First-principles data

At the PET-MAD-S 1.6 (machine-learned potential) level, the (11-20) surface of NbVN2 in P3m1 (4.7 Å film) shows a surface energy of 1.6 J/m2. According to DFT-PBE, Ir$_4$Ni$_4$Ge$_3$Si$_5$ in Pm, monoclinic (remark: doubtful: it includes the strain energy of another functional's geometry) has a ΔH$_f$ of -0.5 eV per atom. At the DFT-PBE level, Cs2TiBrI2Cl3 in Cm (remark: doubtful: it includes the strain energy of another functional's geometry) shows a ΔH$_f$ of -1.6 eV per atom. As measured, WTe2 (1T', 6-layer polytype) has a band gap of 0.06 eV (quantum spin Hall monolayer on bilayer graphene/6H-SiC, ARPES). At the HSE06@PBE level, 2H-tungsten ditelluride shows a theoretical energy gap of 1.2 eV. According to DFT-HSE06, ZrSnS4 in P2/m has a theoretical energy gap of 0.8 eV. At the SevenNet-l3i5 (machine-learned potential) level, the FeB-type YNi (010) surface (4.1 Å film) shows a surface energy of 1.0 J/m2. In the lab, C (graphene, P63/mmc) shows a work function of 4.5 eV (monolayer, UPS). At the DFT (LDA) level, a two-dimensional crystal of graphite (carbon) in P6$_3$/mmc, hexagonal (1 layer) (remark: doubtful) shows a work function φ of 4.5 eV. According to PET-OMat-S (machine-learned potential), the Al$_3$PAs$_2$ (100) surface in I$\bar{4}$m2, tetragonal (5.9 Å film) has a surface energy of 0.8 J/m2. According to rev-vdW-DF2, Ge$_2$SeTe in P2$_1$/m, monoclinic has an average spacing between neighboring layers of 11.74 Å. According to DFT-PBEsol, La2Pd3PtGa3Al3 in P3m1 has an electronic density of states near the Fermi level (within about 0.4 eV) of 0.433 states/eV per atom and a mixing energy relative to La$_2$Pd$_4$Ga$_3$Al$_3$ and La$_2$Pt$_4$Ga$_3$Al$_3$ in the P6/mmm structure of -3.430 meV/atom. According to DFT-PBEsol, Ge substituting for Ga in GaAl2P3 in P3m1 (11.1% Ge) has a length of lattice vector a of 3.863 Å, a unit cell dimension c of 9.438 Å, a mean dopant-site bond length (CN = 4) of 2.367 Å and a change in cell volume per atom of -0.141 %. At the DFT-r2SCAN level, Ca$_3$TiCBi$_2$ in P$\bar{6}$m2, hexagonal shows an electronic density of states near the Fermi level (within about 0.4 eV) of 0.577 states/eV per atom.